Compound  Space group  System  Functional  Remark  Result  measured
TiWNi6  Pmm2, no. 25  -  DFT (r2SCAN)  -  spin polarization of the current (negative for minority spin) 0.00 %; smallest unscreened plasma frequency for any polarisation direction 2.68 eV; largest plasma energy ħω_p along any direction 3.66 eV; ρλ product 13.5 10⁻¹⁶ Ω m²; ρλ figure of merit along the optimum axis 10.7 10⁻¹⁶ Ω m²; product of bulk resistivity and mean free path along the least favourable axis 22.0 10⁻¹⁶ Ω m²  -
Pt2ZnGa  P4/mmm  (111) surface  r2SCAN+rVV10  -  work function 5.0 eV  -
In2Ti5N3  R-3m  (01-15) surface  DFT (r2SCAN)  -  work function 3.8 eV  -
Ni6SiAs  Cmcm  (111) surface, no spin  DFT (r2SCAN)  -  work function 4.9 eV  -
Na2Ga7Ge  P-4m2, no. 115  -  DFT (r2SCAN)  -  spin polarization of the current (negative for minority spin) 0.00 %; smallest unscreened plasma frequency for any polarisation direction 1.95 eV; largest plasma energy ħω_p along any direction 5.95 eV; ρλ product 19.5 10⁻¹⁶ Ω m²; ρλ figure of merit along the optimum axis 13.9 10⁻¹⁶ Ω m²; product of bulk resistivity and mean free path along the least favourable axis 102.4 10⁻¹⁶ Ω m²  -
BaW2O6  Cmcm  -  r2SCANh  -  calculated VBM–CBM gap 0.0 eV  -
Mn2TiO6  P-31m  -  DFT (r2SCAN)  -  K_0 247 GPa  -
ScV2O6  Cm  temperature: 100  Boltzmann equation in r2SCAN+U  without scattering by spins  orientation-averaged phonon thermal conductivity at T = 100 K from r²SCAN+U Boltzmann transport calculations 8.29 W m⁻¹ K⁻¹; lattice thermal conductivity along the least conductive direction at 100 K (BTE, r2SCAN+U) 4.26 W m⁻¹ K⁻¹; κ_lat anisotropy ratio (max/min) at 100 K from BTE calculations using r2SCAN with a Hubbard U correction 2.67  -
(110)-oriented cubic sodium selenoantimonate surface  -  -  DFT (r2SCAN)  -  ionization energy 4.7 eV  -
Sr2Ga2S5  Pbca, no. 61  -  r2SCAN+rVV10  -  average volume per atom 23 Å^3/atom  volume 23.40 Å³/atom (diffraction)
(10-11)-oriented ScAl2B6 surface  P6/mmm, no. 191  -  DFT (r2SCAN)  -  surface formation energy 1.8 J/m²  -
Ca3Ga2O6  P21, no. 4  -  Meep, on r2SCAN with the gap of HSE06  -  extinction ratio of the wire-grid polarizer at 193 nm 7.3 dB; WGP transmittance T at λ = 193 nm 63 %  -
Bi4GeTe7  P-3m1  -  optB86b-vdW  -  net spin moment 0.0 Bohr magnetons per atom  -
La3Ta2N6  I4/mmm, no. 139  -  DFT (r2SCAN)  -  formation energy from the elements -1.6 eV/atom  -
HfVAs  Pnma, no. 62  -  DFT (r2SCAN)  -  K_0 137 GPa  -
Hg(CN)2  I-42d, no. 122  -  r2SCAN+rVV10  -  net spin moment 0.0 Bohr magnetons per atom  -
ScGaO3  P63cm  -  r2SCAN+rVV10  -  net spin moment 0.0 Bohr magnetons per atom  -
zinc orthotitanate (Zn2TiO4)  Imma, no. 74  -  DFT (r2SCAN)  -  volumetric mass density 5.34 g/cm³; E_hull (compound itself excluded from the hull) 31 meV atom⁻¹; cohesive energy (E_coh) 5.05 eV/atom  Zn2TiO4 (spinel, Fd-3m): density 5.32 g/cm³ (X-ray density)
InGa7As8  F-43m  temperature: 600, bands: hse06, carriers: holes, doping: 19  r2SCAN's bands fitted to HSE06's (without spin-orbit coupling)  -  HSE06 bandgap used in the calculation 1.12 eV  -
AgZn2GaSe4  I-42m, no. 121  -  AMSET without the carriers' screening of phonons (r2SCAN's bands fitted to HSE06's, with spin-orbit coupling)  -  relative contribution of polar optical phonons to electron scattering in the pure crystal at 600 K 96 %; thermoelectric power factor (PF) anisotropy ratio, best/worst axis, with electron doping optimised for the best axis (AMSET, T = 600 K) 1.0; peak n-type thermoelectric power factor S²σ at 600 K along the most favorable axis, from AMSET 4.8 μW/(cm K²); n-type electrical conductivity from AMSET at a carrier density of 10¹⁹ cm⁻³ and T = 600 K 212 S/cm; electron drift mobility μ computed using AMSET at a carrier density of 10¹⁹ cm⁻³ and 600 K 132 cm²/(V s)  -
Cs3Ta(O2)4  I-42m  -  hybrid DFT (HSE06)  -  net spin moment 0.0 Bohr magnetons per atom  -
potassium metatitanate (K2TiO3)  Cmcm, no. 63  -  DFT (r2SCAN)  -  K_0 62 GPa  -
Ag2HgGeTeSe3  P1, no. 1  -  r2SCANh  -  calculated VBM–CBM gap 0.8 eV  -
mullite-type Bi2Al4O9  -  temperature: 300  hybrid DFT (HSE06)  -  largest principal value of the lattice thermal conductivity tensor at 300 K (HSE06, phonon BTE) 9.52 W m⁻¹ K⁻¹; mean lattice contribution to the thermal conductivity at 300 K with all elements monoisotopic (Boltzmann equation, HSE06) 8.86 W m⁻¹ K⁻¹; τ_4ph⁻¹/τ_tot⁻¹ for heat-carrying phonons at T = 300 K (HSE06, Boltzmann equation) 4.3 %; Λ_50 at 300 K (phonon BTE, HSE06) 111.0 nm; aa component of the lattice thermal conductivity tensor at 300 K (phonon Boltzmann equation, DFT-HSE06) 7.92 W m⁻¹ K⁻¹; BTE-calculated LTC along the b axis at 300 K using HSE06 9.05 W m⁻¹ K⁻¹  -
Ca2V3O8  C2/m  -  hybrid DFT (HSE06)  without scattering by spins, k-mesh untested  aa component of the lattice thermal conductivity tensor at 300 K (phonon Boltzmann equation, DFT-HSE06) 4.94 W m⁻¹ K⁻¹; BTE-calculated LTC along the b axis at 300 K using HSE06 4.68 W m⁻¹ K⁻¹; κ_L,c (300 K, BTE, HSE06) 5.66 W m⁻¹ K⁻¹; mean lattice contribution to the thermal conductivity at 300 K with all elements monoisotopic (Boltzmann equation, HSE06) 5.10 W m⁻¹ K⁻¹; largest principal value of the lattice thermal conductivity tensor at 300 K (HSE06, phonon BTE) 5.69 W m⁻¹ K⁻¹  -
Ag2MgSnS4  P-42m, no. 111  -  DFT (r2SCAN)  -  lattice thermal conductivity along the a axis at 300 K from the Boltzmann transport equation with r2SCAN 1.27 W m⁻¹ K⁻¹; κ_ph(300 K) parallel to b from the Peierls–Boltzmann equation at the r²SCAN level 1.27 W m⁻¹ K⁻¹; lattice thermal conductivity κ_L in the c direction at 300 K from the phonon BTE with the r2SCAN functional 0.80 W m⁻¹ K⁻¹; mean free path above which phonons carry half of the heat at 300 K (Boltzmann transport, r²SCAN) 7.0 nm; κ_L (avg., isotopically pure, 300 K, r2SCAN-BTE) 1.12 W m⁻¹ K⁻¹; fractional four-phonon contribution to the inverse lifetime of heat-carrying phonons at 300 K from Boltzmann transport theory at the r2SCAN level 32.2 %  -
Mn3O5(OH)  Pnma, no. 62  -  DFT (r2SCAN)  -  calculated VBM–CBM gap 0.6 eV  -
Co4InAs3  P-6m2, no. 187  -  r2SCAN+rVV10  -  net spin moment 0.0 Bohr magnetons per atom  -
aluminum phosphate (AlPO4)  I-4, no. 82  -  DFT (r2SCAN)  -  volumetric mass density 2.21 g/cm³; E_hull (compound itself excluded from the hull) 7 meV atom⁻¹; cohesive energy (E_coh) 5.90 eV/atom  AlPO4 (hexagonal, P3121): density 2.59 g/cm³ (298 K)
Dy3Ni7Be2  R-3m, no. 166  -  DFT (r2SCAN)  -  ρ(300 K) for 8 nm × 8 nm wire (r2SCAN, SOC-corrected where applicable) 25.1 micro-ohm cm; electron transport relaxation time τ_tr at 300 K (Drude model, r2SCAN, incl. any SOC correction) 21.7 fs; r2SCAN Ziman electron-phonon resistivity at 77 K, SOC-corrected where applicable 3.53 micro-ohm cm; ω_p (r2SCAN + SOC correction, if any) 3.04 eV; d ln ρ_e-ph/dT at T = 300 K (r2SCAN, SOC-corrected where applicable) 0.380 % per K; resistivity anisotropy ρ_max/ρ_min 2.50  -
Mg3MoO6  R3, no. 146  -  a photodiode's simulation (drift-diffusion, with HSE06's gap and carriers and r2SCAN's spectrum)  for evenly absorbed light, since the calculation absorbs none  J_sat 768.3 A/cm²  -
CaSi2O5  Pbam, no. 55  -  a fit to the RPA's screening (on r2SCAN's bands)  -  range-separation parameter μ 1.52 Å⁻¹  -